DFT results

Task: estimate the r²SCAN result for F1 Na3 Se1 (P4/mbm, tetragonal).
Answer: atomic volume 17.8 Å3/atom

Task: estimate the HSE result for La8 O48 Ru1 Sb7 Sn1 Ti7 (P312, trigonal).
Answer: computed band-gap energy 2.96 eV

Task: estimate the r2SCAN+D4 result for O8 Pr7 Te2 (P4̄m2, tetragonal).
Answer: B0 78 GPa

Q: What does r²SCAN give for Sr₂(SO₄)₂·H₂O (P3₁21, trigonal)?
A: The mass density is 3.25 g/cm3, the energy above the convex hull of competing phases is 16 meV/atom and the cohesive energy per atom is 4.78 eV/atom.

Task: estimate the r2SCAN+rVV10 result for Cs4 In2 Na1 S8 Ta1 (P4₂/nmc, tetragonal).
Answer: B0 25 GPa

Task: estimate the r2SCAN+rVV10 result for B2 O6 Pd1 Si1 (I4̄2d, tetragonal).
Answer: mass density 3.92 g/cm3, energy above the convex hull of competing phases 72 meV/atom and cohesive energy per atom 6.16 eV/atom

Task: estimate the band alignment (HSE06, as a correction to r2SCAN+rVV10) result for the (010) surface of GeSi17C18 (Pm).
Answer: HER driving force of conduction-band electrons at pH 7 from HSE06 0.88 eV, E(O₂/H₂O) − EV (HSE06, pH 7) 0.99 eV and minimum HSE06 band-edge margin of the lowest-energy surface for straddling the water redox potentials at neutral pH 0.88 eV

Task: estimate the HSE result for Lu3 O24 P1 Ti1 V7 (P1, triclinic).
Answer: atomic volume 11.3 Å3/atom

Q: What does DD-r2SCANH with spin-orbit coupling give for gallium oxide (R3̄m, rhombohedral)?
A: The computed band-gap energy is 3.66 eV.
Experimentally, Ga2O3 (beta, monoclinic, C2/m) has a band gap of 4.85 eV.

Task: estimate the r²SCAN result for hexagonal lithium peroxide (P6₃/mmc, hexagonal).
Answer: modulus of rigidity 57 GPa and tensile modulus 139 GPa

Q: What does r²SCAN give for Co16 Lu15 Ni17 (R3̄m, rhombohedral) (remark: the magnetic order is undecided)?
A: The max. atomic moment is 1.83 μB, the magnetization is 0.36 T, the absolute value of the spin polarization at EF is 34 % and the energetic preference for ferromagnetism over the lowest-lying alternative ordering is 0.0 meV per magnetic atom.

Task: estimate the r²SCAN result for the (112) Ga1 Ti3 surface (I4/mmm, tetragonal).
Answer: surface energy σ 1.90 J/m^2